{"formula": "InCuPdTa", "sg": "F-43m", "xc": "vdW-DF-cx", "remark": "without LO-TO splitting", "top zone-centre optical mode [cm-1]": 183}
{"formula": "Zn3MgPb2S6", "sg": "Pm", "case": "on the lattice of Cd2MgZn3S6", "xc": "GLLB-SC", "hole effective mass (harmonic mean over directions) [m0]": 0.633}
{"formula": "Sn5Co2Y4", "sg": "C2/m", "xc": "HSE06", "density of states within about 0.4 eV of the Fermi energy [states/eV per atom]": 0.437}
{"formula": "Au4Pb", "sg": "I4/m", "xc": "HISS+SOC", "remark": "doubtful: it relaxed to a cell whose proportions differ from the given one's by over 8%", "density of states within about 0.2 eV of the Fermi energy [states/eV per atom]": 0.255}
{"formula": "CoRu3WSi5", "sg": "P4mm", "case": "+2.4% biaxial strain in the (001) plane", "xc": "HSE06", "density of states within about 0.2 eV of the Fermi energy [states/eV per atom]": 0.395, "ΔE vs. the undeformed cell [meV per atom]": 21.95, "average in-plane stress (tensile positive) [GPa]": 11.12}
{"formula": "AuCaBa2", "sg": "Pmmn", "case": "-2.4% biaxial strain in the (100) plane", "xc": "rMGGAC", "density of states within about 0.2 eV of the Fermi energy [states/eV per atom]": 1.135}
{"formula": "Bi2Ba", "sg": "C2/m", "xc": "r2SCAN+SOC", "cell volume per atom [Å3/atom]": 40.5}
{"formula": "RuAg2Cu3", "sg": "P3m1", "case": "+1.2% biaxial strain in the (0001) plane", "xc": "PBEsol", "density of states within about 0.2 eV of the Fermi energy [states/eV per atom]": 0.641, "spin polarisation near the Fermi level [%]": 1.62, "average in-plane stress (tensile positive) [GPa]": 3.750}
{"formula": "Fe3AlInSi3", "sg": "P-1", "case": "-2% biaxial strain in the (001) plane", "xc": "HSE06", "cell volume per atom [Å3/atom]": 12.2}
{"formula": "SnY2Te4", "sg": "Cm", "xc": "HSE06", "cell volume per atom [Å3/atom]": 35.1}
{"formula": "D019 Co3W", "sg": "P6_3/mmc", "case": "+2.4% biaxial strain in the (0001) plane", "measured": "unstrained Co3W (P63/mmc): volume 11.69 Å³/atom (diffraction)", "xc": "HSEsol", "remark": "doubtful", "cell volume per atom [Å3/atom]": 11.6}
{"formula": "Co3Cr2Mn", "sg": "C2/m", "case": "on the lattice of MnPt2Co3", "xc": "HSE06", "density of states within about 0.2 eV of the Fermi energy [states/eV per atom]": 0.497, "spin polarisation near the Fermi level [%]": 4.10, "max. atomic spin moment ms [Bohr magnetons]": 4.075}
{"formula": "MAX-phase GaV2C", "case": "-1% uniaxial strain along [1-100]", "xc": "PET-MAD-S 1.6 (machine-learned potential)", "cell volume per atom [Å3/atom]": 11.7}
{"formula": "iron(II) telluride", "sg": "P6_3/mmc", "measured": "FeTe (P4/nmm): ordered moment 2 μB (for Fe, approximate, slightly off-stoichiometric)", "xc": "AM05", "density of states within about 0.2 eV of the Fermi energy [states/eV per atom]": 0.846, "average vF [10⁵ m/s]": 3.465, "spin polarisation near the Fermi level [%]": -5.53, "max. atomic spin moment ms [Bohr magnetons]": 1.441}
{"formula": "Hf3SiC", "sg": "Cmcm", "case": "-2.4% biaxial strain in the (001) plane", "xc": "r2SCAN", "cell parameter a [angstrom]": 3.337, "unit-cell parameter b [angstrom]": 10.77, "cell parameter along the c axis [angstrom]": 8.802, "mass density [g/cm³]": 12.08, "nearest-neighbor distance averaged over all atoms [angstrom]": 2.340, "minimum first-shell coordination distance d_min of Hf [angstrom]": 2.245}
{"formula": "IrBa3O6", "sg": "C2/m", "xc": "PBEsol", "cell volume per atom [Å3/atom]": 16.5}
{"formula": "Sn7Se6Te", "sg": "C2/m", "xc": "PBEsol", "ΔEf [eV atom⁻¹]": -0.42}
{"formula": "AgH2OCl", "sg": "Pmma", "xc": "MGGAC", "median photon energy of the optical transitions [eV]": 9.841}
{"formula": "GaFeTi", "sg": "I4mm", "xc": "PET-OMat-S (machine-learned potential)", "cell volume per atom [Å3/atom]": 13.9}
{"formula": "Ga4PBi3", "sg": "R3m", "xc": "PBEsol", "ΔEf [eV atom⁻¹]": 0.03}
{"formula": "Pb2IrLiO6", "sg": "R3", "xc": "MACE-MPA-0 (machine-learned potential)", "remark": "doubtful: it relaxed to a cell whose proportions differ from the given one's by over 8%", "ΔEf [eV atom⁻¹]": -1.25}
{"formula": "Ga2Au3Ni3", "sg": "Pmmm", "xc": "MACE-MPA-0 (machine-learned potential)", "cell volume per atom [Å3/atom]": 14.4}
{"formula": "benzene chromium tricarbonyl", "sg": "P2_1/m", "case": "at 2 GPa", "measured": "C9H6CrO3 (P21/m): a = 6.023, b = 10.94, c = 6.517 Å (single crystal, 100 K, single-crystal X-ray diffraction, on the paper's own axes)", "xc": "HSE06+D3", "cell parameter a [angstrom]": 5.793, "unit-cell parameter b [angstrom]": 10.50, "cell parameter along the c axis [angstrom]": 6.267, "mass density [g/cm³]": 1.892, "nearest-neighbor distance averaged over all atoms [angstrom]": 1.142, "minimum first-shell coordination distance d_min of C [angstrom]": 1.076}
{"formula": "GaAlPd10As2", "sg": "I4/mmm", "xc": "HSE06", "C33 [GPa]": 250.0, "C44 [GPa]": 80.22, "VRH Poisson's ratio": 0.320, "isotropic aggregate VP [km s⁻¹]": 5.068, "transverse acoustic velocity vT in polycrystalline form [km s⁻¹]": 2.605, "θD^el [K]": 350.0}